At the PBEsol level, AuScO2 (P63/mmc) shows a computed smallest direct gap of 1.921 eV.
At the r2SCAN level, BaSrHf₂O₆ (Fm3̄m) (constrained to the BaSrTi₂O₆ lattice) shows a computed smallest direct gap of 4.497 eV.
At the PBE level, ordered In$_{0.75}$Al$_{0.25}$As (No. 8) shows a computed smallest direct gap of 0.216 eV.
According to revPBE+D3(BJ), a sheet of CaH2O2 (+1.5% biaxial strain in its plane) has a computed smallest direct gap of 3.719 eV.
At the HSE06 level, MgCuP (Pnma) (+2% biaxial strain in the (100) plane, other dimensions held) shows a computed smallest direct gap of 1.370 eV.
According to r²SCAN+rVV10, ordered In$_{0.125}$Ga$_{0.875}$Se (No. 156) has a computed smallest direct gap of 1.226 eV.
According to GW (G0W0 from PBE), LiAgTe (F-43m) has a computed smallest direct gap of 1.437 eV.
At the PBE+rVV10L level, 1T-hafnium diselenide (No. 164) shows a computed smallest direct gap of 1.431 eV. In experiments on it, the smallest direct gap is 2.02 eV (1T, reflectivity).
According to r2SCAN, ordered Ge$_{0.375}$Si$_{0.625}$ (No. 38) (+3% equibiaxial strain in (001)) has a computed smallest direct gap of 0.378 eV.
According to HSE06@PBE, Al2S3 (Cc) has a computed smallest direct gap of 4.050 eV. Measurements on Al2S3 (P61) find a band gap of 4.1 eV.
According to GW (G0W0 from PBE), zincblende gallium(III) phosphide (No. 216) (lattice parameters set to AlP values) has a computed smallest direct gap of 2.596 eV. As measured, unstrained GaP (zincblende, F-43m) has a smallest direct gap of 2.78 eV (300 K, at zone centre).
At the PBE+D3(BJ) level, ordered InSe$_{0.75}$S$_{0.25}$ (No. 156) (+2% equibiaxial strain in (0001)) (remark: doubtful: the gap is so narrow that the bands may be crossed or inverted) shows a computed smallest direct gap of 0.096 eV.
At the PBE level, Sc$_2$GaN$_3$ (No. 71) (pressurized to 5 GPa) shows a computed smallest direct gap of 1.715 eV.
At the WC level, W2Mo2Se7Te (P3m1) (-3% biaxial strain in the (0001) plane) shows a computed smallest direct gap of 1.076 eV.
At the LDA level, Ba$_4$PbSn$_5$O$_{15}$ (No. 123) (under +4.5% shear between [100] and [001]) shows a computed smallest direct gap of 1.656 eV.
According to PBE0@PBE, NaAgCl$_2$ (No. 123) (+1.6% equibiaxial strain in (110)) has a computed smallest direct gap of 5.521 eV.
At the PBE+D3(BJ) level, ZnGePAs (I212121) shows a computed smallest direct gap of 0.566 eV.
At the HSE06@PBE level, a two-dimensional structure of SnPbSSe (isotropic in-plane strain of +0.75%) shows a computed smallest direct gap of 1.189 eV.
At the GW (G0W0 from PBE) level, rutile GeO2 (P42/mnm) (-1% biaxial strain in the (001) plane) shows a computed smallest direct gap of 3.773 eV. Measurements on unstrained GeO2 (rutile, P42/mnm) find a band gap of 4.68 eV.
According to HSE06@PBE, MgPbO$_2$ (No. 99) has a computed smallest direct gap of 2.962 eV.
According to PBE0@PBE, GaAlBP$_3$ (No. 20) has a computed smallest direct gap of 2.749 eV.
According to PBEsol, wurtzite aluminum antimonide (+1% equibiaxial strain in (11$\bar{2}$0)) has a computed smallest direct gap of 0.933 eV. In the lab, unstrained AlSb (F-43m) shows a smallest direct gap of 2.32 eV.
According to GLLB-SC, wurtzite ZnTe (P63mc) (+2.4% biaxial strain in the (0001) plane, other dimensions held) has a computed smallest direct gap of 1.536 eV. In experiments on ZnTe (P63mc), the band gap is 2.3 eV (nanostructure, micro-photoluminescence of single nanowires at room temperature).
According to r2SCAN, HfZr$_2$TiO$_8$ (No. 121) (under biaxial strain of -3% in the (110) plane, other dimensions fixed) has a computed smallest direct gap of 4.065 eV.
According to PBEsol, a two-dimensional structure of Ga$_3$As$_2$N (lattice parameters set to Ga$_3$P$_2$N values) has a computed smallest direct gap of 0.907 eV.
At the PBE0@PBE level, BaSrZr$_2$O$_6$ (No. 65) shows a computed smallest direct gap of 5.982 eV.
At the HSE06@PBE level, BaSrNI (No. 160) shows a computed smallest direct gap of 2.580 eV.
At the LDA level, monoclinic indium monoselenide (uniaxially strained by +1.5% along [010]) shows a computed smallest direct gap of 0.794 eV. In experiments on unstrained InSe (rhombohedral, R3m), the smallest direct gap is 1.35 eV.
At the GW (G0W0 from PBE) level, ordered GaP$_{0.5}$As$_{0.5}$ (No. 31) (-2% equibiaxial strain in (001)) shows a computed smallest direct gap of 1.902 eV. Experiment gives GaP0.5As0.5 (alloy, F-43m) a smallest direct gap of 2.04 eV (polycrystal, 1e+17 carriers per cm³, 300 K, electroreflectance).
At the rev-vdW-DF2 level, PtP$_2$SnSe$_6$ (No. 5) (+1% strain along the [001] axis, no transverse cell relaxation) shows a computed smallest direct gap of 0.758 eV.
At the WC level, MnSbSe$_2$I (No. 12) ((001)-layered antiferromagnetic order) shows a computed smallest direct gap of 0.498 eV.
At the PBEsol+D3(BJ) level, GaAlPAs (No. 25) shows a computed smallest direct gap of 1.344 eV.